Q: What does r2SCAN give for a carbon dopant on a phosphorus site (site 2 of 5) in Ga4Al4P5As3 [Cm, no. 8] (site fraction 1/10)?
A: The lattice constant a is 25.58 Å, the lattice constant b is 3.864 Å, the lattice constant c is 6.701 Å, the mean distance from the doped site to its 4 nearest neighbours is 2.034 Å and the change in volume per atom is -3.131 %.

Task: estimate the PBEsol result for Ga4PAs3 [R3m, no. 160].
Answer: lattice constant a 3.964 Å and lattice constant c 38.80 Å

Task: estimate the PBEsol result for In2AlN3 [Imm2, no. 44].
Answer: lattice constant a 3.359 Å, lattice constant b 10.16 Å and lattice constant c 4.787 Å

When MoAlB (Cmcm) is measured, a = 3.212, b = 13.985, c = 3.102 Å (diffraction, on the paper's own axes).
Task: estimate the r2SCAN result for MoAlB MAB phase [Cmcm].
Answer: lattice constant a 3.206 Å, lattice constant b 13.97 Å and lattice constant c 3.099 Å

Measurements on CdGeO3 (diopside type, C2/c) find a density of 5.7 g/cm³ (direct density measurement).
Task: estimate the r2SCAN result for cadmium metagermanate [R-3c, no. 167].
Answer: lattice constant a 5.273 Å, lattice constant c 12.93 Å, density 7.459 g/cm³, mean distance to the nearest neighbour 1.972 Å and shortest distance between two atoms 1.914 Å

Task: estimate the PBEsol result for Ni2Cu2N [P4/mmm, no. 123].
Answer: lattice constant a 3.770 Å and lattice constant c 3.641 Å

Q: What does r2SCAN give for Hf substituting for Nb in NbVO5 [Cm] (1 in 4)?
A: The lattice constant a is 12.30 Å, the lattice constant b is 3.736 Å, the lattice constant c is 4.055 Å, the mean distance from the doped site to its 6 nearest neighbours is 2.060 Å and the change in volume per atom is 1.534 %.

Task: estimate the PBEsol result for a copper dopant on a silicon site in WGeSi [I4mm, no. 107] (site fraction 1/9).
Answer: lattice constant a 3.248 Å, lattice constant c 8.063 Å, mean distance from the doped site to its 10 nearest neighbours 2.659 Å and change in volume per atom 0.060 %

Q: What does PBE give for ruthenium at a substitutional site in platinum [Fm-3m, no. 225] (site fraction 1/27)?
A: The lattice constant a is 3.962 Å, the mean distance from the doped site to its 12 nearest neighbours is 2.777 Å and the change in volume per atom is -0.457 %.

Task: estimate the r2SCAN result for HfTi4VN6 [P3m1, no. 156].
Answer: lattice constant a 3.025 Å and lattice constant c 14.73 Å

Q: What does PBE+D3(BJ) give for NbWMo2S8 [P-6m2, no. 187]?
A: The lattice constant a is 3.188 Å and the lattice constant c is 24.07 Å.

In experiments on LiBO2 (I-42d), a = 4.196, c = 6.511 Å (X-ray diffraction).
Task: estimate the PBEsol result for gamma-lithium metaborate.
Answer: lattice constant a 4.192 Å and lattice constant c 6.531 Å